DFT results

When BN (P63/mmc) is measured, the highest zone-centre phonon is 1366 cm⁻¹ (hexagonal, AA' stacking, Raman spectroscopy). r2SCAN+rVV10 predicts that boron nitride (BN) (space group No. 194) (remark: without LO-TO splitting) has a top zone-centre optical mode of 1376 cm^-1.